Simulation summary

At the GGA-PBEsol level, In2AuP3 [#156] shows a density of electronic states g(E) within roughly 0.2 eV on either side of the Fermi level of 0.494 states/eV per atom, a Hill-averaged shear modulus G_H of 13.00 GPa, a Hill-averaged Young's modulus of 36.85 GPa, a stiffness matrix element C11 of 115.8 GPa, a stiffness matrix element C12 of 65.60 GPa and a stiffness matrix element C13 of 52.66 GPa.
According to GGA-PBEsol, Pb2FeTeO6 [#225] has an atomic volume of 13.0 Å3/atom.
According to r2SCAN+rVV10, Mo2SeTe3 [P3m1] has a minimum optical phonon frequency ω_min at the Γ point (imaginary modes negative) of 24.00 1/cm.
According to PET-MAD-S 1.6 (machine-learned potential), a 2D form of In8Te4Se3S (+1.5% biaxial strain in its plane) has a strain energy E_s of 3.146 meV per atom and an average in-plane stress (tensile positive) of 0.871 N/m.
At the DFT-LDA level, AlGa [#123] (at 6 GPa) shows an average v_F of 15.57 10⁵ m/s.
According to GGA-PBEsol, AuSbO2 [#166] (at 5 GPa) has a ΔV/V_0 of -4.441 %.
At the GGA-PBEsol level, NaDyPd6O8 [#200] shows an atomic volume of 11.7 Å3/atom.
At the r²SCAN level, K3ClI2 [#164] (remark: without LO-TO splitting) shows a highest optical phonon frequency at Γ of 153 1/cm.
According to PET-OMAD-S+D3(BJ) (machine-learned potential), Al4As3Sb [R3m] has an E_f of -0.25 eV atom⁻¹.
According to GGA-PBE, cubic barium titanate [#221] (-1% uniaxial strain along [111]) has a cell parameter a of 4.025 Å, a theoretical density of 5.938 g/cm³, a mean nearest-neighbour distance of 2.177 Å, a shortest O–X distance (X in the first shell) of 2.013 Å, a longest O bond length in the first coordination shell of 2.013 Å and a mean lateral strain ε_lat of 0.205 %. Measurements on unstrained BaTiO3 (cubic perovskite, Pm-3m) find a = 4.012 Å (above 200 C) and a density of 6 g/cm³.
According to GFN1-xTB (tight binding), W2MoS4Se2 [#156] (+2% uniaxial strain along [0001]) has an atomic volume of 18.1 Å3/atom.
According to GGA-PBEsol, SnWO5 [Pmc21] (+3% biaxial strain in the (100) plane) has a calculated lowest direct band-gap energy E_dir of 2.519 eV.
According to rigid-ion Morse (force field), scandium aluminate [#12] (-1.5% uniaxial strain along [100]) has an atomic volume of 10.8 Å3/atom. Experiment gives unstrained ScAlO3 (Pnma) a volume of 9.30 Å³/atom (293 K, diffraction).
At the GGA-PBE level, B2 cobalt aluminide [#221] shows a stiffness matrix element C44 of 141.3 GPa, a Poisson's ratio ν_H in the Hill approximation of 0.246, an isotropic aggregate V_P of 7.280 km/s, a transverse acoustic velocity v_T in polycrystalline form of 4.222 km/s and a θ_D^el of 616.3 K. When it is measured, the Debye temperature is 630 K (calorimetric, adiabatic low-temperature calorimetry).
According to GGA-PBEsol, Mn2SiWO7 [Cm] (remark: doubtful) has a directionally averaged hole effective mass (harmonic mean) of 2.872 m0.
According to DFT-LDA, lithium zinc antimonide [#186] (-1.2% uniaxial strain along [010]) has a cell parameter a of 4.295 Å, a cell parameter along the c axis of 7.013 Å, a theoretical density of 5.703 g/cm³, a mean nearest-neighbour distance of 2.655 Å, a shortest Sb–X distance (X in the first shell) of 2.617 Å and a longest Sb bond length in the first coordination shell of 3.189 Å. In the lab, unstrained LiZnSb (GaGeLi type, P63mc) shows a density of 5.222 g/cm³. In the lab, unstrained LiZnSb (P63mc) shows a = 4.428, c = 7.154 Å (powder XRD).
According to rSCAN, Pb3ZrTi2O9 [#6] (remark: doubtful: it includes the strain energy of another functional's geometry) has an E_f of -2.64 eV atom⁻¹.
According to GGA-PBE, SrCo6Si6 [#72] has a maximum site-projected spin moment of 0.000 Bohr magnetons.
According to r²SCAN, GeZnO2 [#65] has an E_f of -1.03 eV atom⁻¹.
According to SevenNet-0 (machine-learned potential), InGaO3 [R3c] has an atomic volume of 11.5 Å3/atom. Experimentally, InGaO3 (P63/mmc) has a volume of 11.42 Å³/atom (diffraction).
At the GGA-PBE level, InAlB2N4 [#6] shows an atomic volume of 10.5 Å3/atom.
At the SevenNet-l3i5 (machine-learned potential) level, Pb2NbZrO6 [#123] (on the lattice of Pb2NbTiO6) shows a minimum optical phonon frequency ω_min at the Γ point (imaginary modes negative) of -107.4 1/cm.
At the AM05 level, SiO2 [C2/c] (-0.8% biaxial strain in the (010) plane) shows a strain energy E_s of 0.942 meV per atom and a ⟨σ_∥⟩ (tension positive) of -0.657 GPa.
According to PET-MAD-S 1.6 (machine-learned potential), GeSiCSn [#156] (+2.4% biaxial strain in the (0001) plane) has an atomic volume of 19.2 Å3/atom.